DFT results

Q: What does PBE+U give for AlInNi2O5 (space group P63/mmc)?
A: The magnetization M is 0.00 μB per atom.

Q: What does DFT-PBEsol give for AlTi3N (space group Pm-3m) ((001)-plane biaxial strain: +1.5%)?
A: The average volume per atom is 13.9 A^3/atom.

Q: What does DFT-PBE give for RuTi (space group Pm-3m) (keeping the ScRu lattice)?
A: The density of states within about 0.2 eV of the Fermi energy is 0.265 states/eV per atom, the average Fermi velocity is 6.114 10⁵ m/s, the ħω_p (directional average) is 3.928 eV and the bulk resistivity × MFP, directional mean is 19.81 10⁻¹⁶ Ω m².

Task: estimate the DFT-PBE result for Pt4RuMoSi6 (space group Pm).
Answer: density of states within about 0.4 eV of the Fermi energy 0.287 states/eV per atom

Q: What does DFT-PBE give for VNBr (space group Cmmm)?
A: The theoretical density is 5.241 g cm⁻³, the mean nearest-neighbor separation is 2.124 angstrom, the cell parameter a is 6.374 angstrom, the lattice parameter b is 9.381 angstrom, the unit-cell edge length c is 3.070 angstrom and the first-shell ⟨d⟩ at the V site is 1.969 angstrom.

Q: What does DFT-PBEsol give for ScGaSi2O7 (space group C2)?
A: The theoretical band-gap energy is 4.15 eV.

Q: What does rSCAN give for MoAsBr (space group P-6m2)?
A: The density of states within about 0.2 eV of the Fermi energy is 0.865 states/eV per atom.

In the lab, MnPd3 (I4/mmm) shows a volume of 14.83 Å³/atom (diffraction).
Task: estimate the DFT-PBEsol result for L12 MnPd3 (space group Pm-3m).
Answer: average volume per atom 14.3 A^3/atom

Q: What does WC give for rock-salt SrS (under uniaxial strain of +2% in the [001] direction)?
A: The hole effective mass m_h* harmonically averaged over directions is 0.498 m₀, the elastic strain energy is 3.898 meV per atom and the σ_uniaxial (tensile > 0) is 2.231 GPa.

Q: What does DFT-PBE give for Zr2GeSiO8 (space group I-4) (+2% (100) biaxial strain, out-of-plane dimension fixed)?
A: The theoretical direct gap E_g,dir is 3.923 eV.

Task: estimate the DFT-PBE result for Ni2CoCu3P3 (space group Amm2) ((010)-plane biaxial strain: -1%).
Answer: theoretical band-gap energy 0.00 eV

Task: estimate the GFN1-xTB (tight binding) result for Ti4C3N (space group Pm-3m).
Answer: B_0 266 GPa

Q: What does revPBE give for CaF2-type NiSi2 ([001]–[110] shear strain: +0.75%)?
A: The density of states within about 0.2 eV of the Fermi energy is 0.305 states/eV per atom and the average Fermi velocity is 6.869 10⁵ m/s.

Task: estimate the DFT-PBEsol result for LiAuCl2 (space group P3m1) (remark: doubtful).
Answer: hole effective mass m_h* harmonically averaged over directions 2.949 m₀

Task: estimate the DFT-PBEsol result for a nanosheet of TlI (ε_biax = +2% in plane) (remark: without LO-TO splitting).
Answer: ω_max(Γ) 93 1/cm

Q: What does DFT-PBE give for GaInPAs (space group P3m1) (remark: doubtful)?
A: The elastic stiffness constant C44 is 25.89 GPa, the polycrystalline Poisson's ratio ν (Hill average) is 0.289, the H_V (empirical estimate) is 4.273 GPa, the polycrystalline longitudinal sound velocity is 4.460 km/s, the S-wave velocity of the polycrystalline material is 2.429 km/s and the Debye temperature derived from elastic moduli is 275.4 K.

Measurements on CaB6 (Pm-3m) find a Young's modulus of 452 GPa (CaB6 type).
Q: What does DFT-PBEsol give for CaB6 (space group Pm-3m)?
A: The VRH shear modulus G is 84.24 GPa, the E_VRH is 213.6 GPa, the elastic stiffness constant C11 is 440.8 GPa, the elastic stiffness constant C12 is 9.39 GPa, the elastic stiffness constant C44 is 39.41 GPa and the polycrystalline Poisson's ratio ν (Hill average) is 0.268.

Task: estimate the MACE-MPA-0 (machine-learned potential) result for VNb4Si (space group P4/mcc).
Answer: average volume per atom 16.9 A^3/atom

Q: What does DFT (LDA) give for Ga2InN3 (space group P3m1)?
A: The cell parameter a is 3.257 angstrom, the unit-cell edge length c is 8.052 angstrom, the theoretical density is 6.652 g cm⁻³ and the mean nearest-neighbor separation is 1.949 angstrom.

As measured, PbS (Fm-3m) has an electron mass of 0.16 m_e (300 K, n-type, 1-17e17 cm-3, apparent Faraday mass assuming spherical energy surfaces, Faraday rotation).
Q: What does DFT-r2SCAN give for PbS (space group P63/mmc)?
A: The m_e* is 0.31 m₀.

Task: estimate the DFT-PBE result for Cu2InGaO4 (space group P-6m2).
Answer: average volume per atom 12.8 A^3/atom

Task: estimate the rev-vdW-DF2 result for TiSiP2I2 (space group Pm).
Answer: average volume per atom 25.6 A^3/atom

Q: What does HSE06@PBE give for a nanosheet of ordered In0.5Ga0.5Se (keeping the InGaS2 lattice)?
A: The theoretical band-gap energy is 2.50 eV.

As measured, SnO2 (tetragonal, P42/mnm) has a formation enthalpy of -580.7 kJ/mol (298 K).
Task: estimate the DFT-PBEsol result for SnO2 (space group I-42d).
Answer: formation energy -1.34 eV per atom